Hf2W3 (R-3m) / r2SCAN meta-GGA / density: 17.10 g/cm³ / mean distance to the nearest neighbour: 2.778 Å / lattice constant a: 4.651 Å / lattice constant c: 14.12 Å / mean distance from the Hf site to its 8 nearest neighbours: 2.853 Å
ordered Cs0.5Na0.5SnSb (No. 164) / r2SCAN meta-GGA / density: 4.905 g/cm³ / mean distance to the nearest neighbour: 3.215 Å / lattice constant a: 5.467 Å / lattice constant c: 8.330 Å / mean distance from the Sn site to its 7 nearest neighbours: 3.248 Å
full-Heusler AlCo2Cr, +2% (001) biaxial strain / r2SCAN meta-GGA / density: 7.061 g/cm³ / mean distance to the nearest neighbour: 2.469 Å / shortest distance from Co to its first shell of neighbours: 2.469 Å / longest distance from Co to its first shell of neighbours: 2.469 Å / strain normal to the (001) plane: -2.124 %
ZnZr5 (No. 123) / r2SCAN meta-GGA / density: 6.617 g/cm³ / mean distance to the nearest neighbour: 3.048 Å / lattice constant a: 3.237 Å / lattice constant c: 12.49 Å / mean distance from the Zn site to its 12 nearest neighbours: 3.018 Å
CrP2 (No. 194) / r2SCAN meta-GGA / density: 4.373 g/cm³ / mean distance to the nearest neighbour: 2.205 Å / lattice constant a: 3.212 Å / lattice constant c: 9.683 Å / mean distance from the P site to its first shell of neighbours: 2.165 Å
Ga6Ru2Ca3Li (No. 160) / r2SCAN meta-GGA / density: 5.675 g/cm³ / mean distance to the nearest neighbour: 2.743 Å / lattice constant a: 5.476 Å / lattice constant c: 25.27 Å / mean distance from Ca to its 16 nearest neighbours: 3.193 Å / mean distance from Li to its 16 nearest neighbours: 3.168 Å
GaAlZnSe3Te (No. 1) / r2SCAN meta-GGA / density: 4.818 g/cm³ / mean distance to the nearest neighbour: 2.450 Å / lattice constant a: 5.686 Å / lattice constant b: 5.711 Å / lattice constant c: 6.802 Å / mean distance from Al to its 4 nearest neighbours: 2.463 Å
MgPd2Sc3 (No. 123) / r2SCAN meta-GGA / density: 5.276 g/cm³ / mean distance to the nearest neighbour: 2.888 Å / lattice constant a: 3.389 Å / lattice constant c: 10.19 Å / mean distance from the Mg site to its 14 nearest neighbours: 3.239 Å
SrAl2B2O7 (R32) / r2SCAN meta-GGA / density: 2.726 g/cm³ / mean distance to the nearest neighbour: 1.548 Å / lattice constant a: 4.910 Å / lattice constant c: 24.09 Å / mean distance from the Sr site to its 6 nearest neighbours: 2.556 Å [observed: a = 4.904, c = 23.935 Å (diffraction)]
Ti2VGeSi5 (C2) / r2SCAN meta-GGA / density: 4.823 g/cm³ / mean distance to the nearest neighbour: 2.540 Å / lattice constant a: 4.671 Å / lattice constant b: 8.152 Å / lattice constant c: 6.506 Å / β of the conventional cell: 90.06 °
Cs2RbRhCl6 (Fm-3m) / r2SCAN meta-GGA / density: 3.480 g/cm³ / mean distance to the nearest neighbour: 2.722 Å / lattice constant a: 10.84 Å / mean distance from the Rb site to its 6 nearest neighbours: 3.068 Å
AgNaSeTe2 (No. 15) / r2SCAN meta-GGA / density: 5.074 g/cm³ / mean distance to the nearest neighbour: 2.753 Å / lattice constant a: 6.791 Å / lattice constant b: 10.16 Å / lattice constant c: 9.007 Å / β of the conventional cell: 101.5 °
B2 RhTi / r2SCAN meta-GGA / density: 8.484 g/cm³ / mean distance to the nearest neighbour: 2.676 Å / lattice constant a: 3.090 Å / mean distance from the Ti site to its 8 nearest neighbours: 2.676 Å [observed: a = 3.126 Å (CsCl type, 1273 K, X-ray diffraction); RhTi (phase not stated): density = 8.31 g/cm³]
TiCu2 (No. 63) / r2SCAN meta-GGA / density: 7.415 g/cm³ / mean distance to the nearest neighbour: 2.561 Å / lattice constant a: 7.917 Å / lattice constant b: 4.523 Å / lattice constant c: 4.376 Å / mean distance from the Ti site to its 12 nearest neighbours: 2.671 Å
BiAlZnTe (No. 160) / r2SCAN meta-GGA / density: 5.848 g/cm³ / mean distance to the nearest neighbour: 2.686 Å / lattice constant a: 4.421 Å / lattice constant c: 21.59 Å / mean distance from the Bi site to its 4 nearest neighbours: 2.710 Å
RuWO4 (I41md) / r2SCAN meta-GGA / density: 8.844 g/cm³ / mean distance to the nearest neighbour: 1.927 Å / lattice constant a: 6.763 Å / lattice constant c: 5.730 Å / mean distance from Ru to its 6 nearest neighbours: 2.027 Å / mean distance from W to its 6 nearest neighbours: 1.970 Å
InCdBiBr2Cl4 (C2) / HSE06 hybrid DFT / density: 3.955 g/cm³ / mean distance to the nearest neighbour: 2.760 Å / lattice constant a: 7.138 Å / lattice constant b: 12.20 Å / lattice constant c: 7.121 Å / β of the conventional cell: 92.19 °
2H-GaAs / r2SCAN meta-GGA / density: 5.280 g/cm³ / mean distance to the nearest neighbour: 2.451 Å / lattice constant a: 3.994 Å / lattice constant c: 6.586 Å / shortest distance from Ga to another atom: 2.451 Å [observed: a = 3.989, c = 6.564 Å (powder); GaAs (F-43m): density = 5.3165 g/cm³ (300 K)]
AlCoSb (No. 216) / r2SCAN meta-GGA / density: 6.933 g/cm³ / mean distance to the nearest neighbour: 2.528 Å / lattice constant a: 5.838 Å / mean distance from the Co site to its 8 nearest neighbours: 2.528 Å
Au2SrGeS2Se2 (No. 5) / DFT (PBEsol) / density: 6.470 g/cm³ / mean distance to the nearest neighbour: 2.394 Å / lattice constant a: 9.830 Å / lattice constant b: 8.192 Å / lattice constant c: 6.458 Å / β of the conventional cell: 130.0 °
TaV2S6 (R-3) / rVV10 / density: 4.664 g/cm³ / mean distance to the nearest neighbour: 2.414 Å / lattice constant a: 5.801 Å / lattice constant c: 17.41 Å / mean distance from the Ta site to its 6 nearest neighbours: 2.460 Å
GaCuHf4 (No. 97) / r2SCAN meta-GGA / density: 12.39 g/cm³ / mean distance to the nearest neighbour: 2.724 Å / lattice constant a: 6.789 Å / lattice constant c: 4.928 Å / mean distance from the Hf site to its 15 nearest neighbours: 3.199 Å
Ga3CoLa (No. 107) / r2SCAN meta-GGA / density: 7.214 g/cm³ / mean distance to the nearest neighbour: 2.525 Å / lattice constant a: 4.281 Å / lattice constant c: 10.22 Å / mean distance from the Ga site to its first shell of neighbours: 2.386 Å
Be2Cd3STe4 (R3m) / HSE06 hybrid DFT / density: 5.287 g/cm³ / mean distance to the nearest neighbour: 2.548 Å / lattice constant a: 4.265 Å / lattice constant c: 53.70 Å / mean distance from the Be site to its 4 nearest neighbours: 2.506 Å
beta-NaS (P63/mmc) / HSE06 hybrid DFT / density: 2.048 g/cm³ / mean distance to the nearest neighbour: 2.519 Å / lattice constant a: 4.481 Å / lattice constant c: 10.27 Å / mean distance from S to its nearest neighbour: 2.144 Å [observed: density = 2.05 g/cm³ (β, Li2O2 type), a = 4.494, c = 10.228 Å (X-ray rotation and powder photographs)]
CuRuNb2 (No. 225) / r2SCAN meta-GGA / density: 9.377 g/cm³ / mean distance to the nearest neighbour: 2.721 Å / lattice constant a: 6.285 Å / mean distance from the Nb site to its 8 nearest neighbours: 2.721 Å
ZrWNb2N4 (P3m1) / r2SCAN meta-GGA / density: 9.919 g/cm³ / mean distance to the nearest neighbour: 2.181 Å / lattice constant a: 2.977 Å / lattice constant c: 11.28 Å / mean distance from the W site to its 6 nearest neighbours: 2.155 Å
KNaLi2Be4Sb2P2 (Cm) / DFT (PBEsol) / density: 3.172 g/cm³ / mean distance to the nearest neighbour: 2.432 Å / lattice constant a: 17.51 Å / lattice constant b: 3.871 Å / lattice constant c: 6.782 Å / β of the conventional cell: 108.1 °
In2CaO4 (No. 227) / r2SCAN meta-GGA / density: 5.547 g/cm³ / mean distance to the nearest neighbour: 2.203 Å / lattice constant a: 9.280 Å / mean distance from the In site to its 6 nearest neighbours: 2.198 Å
Ti2ZrScP2 (No. 107) / r2SCAN meta-GGA / density: 4.924 g/cm³ / mean distance to the nearest neighbour: 2.656 Å / lattice constant a: 3.707 Å / lattice constant c: 14.42 Å / mean distance from the P site to its 9 nearest neighbours: 2.683 Å
Ag2MgSiSe4 (No. 121) / HSE06 hybrid DFT / density: 4.777 g/cm³ / mean distance to the nearest neighbour: 2.421 Å / lattice constant a: 5.781 Å / lattice constant c: 12.15 Å / mean distance from Ag to its 4 nearest neighbours: 2.656 Å
CsO4Br (F-43m) / HSE06 hybrid DFT / density: 3.227 g/cm³ / mean distance to the nearest neighbour: 1.926 Å / lattice constant a: 8.290 Å / mean distance from the Br site to its 4 nearest neighbours: 1.617 Å